Ca2Au3In4 (Pnma): calculated and measured properties

Volume
- calculated, DFT-r2SCAN: 23.42 Å³/atom
- measured: 22.93 Å³/atom (diffraction)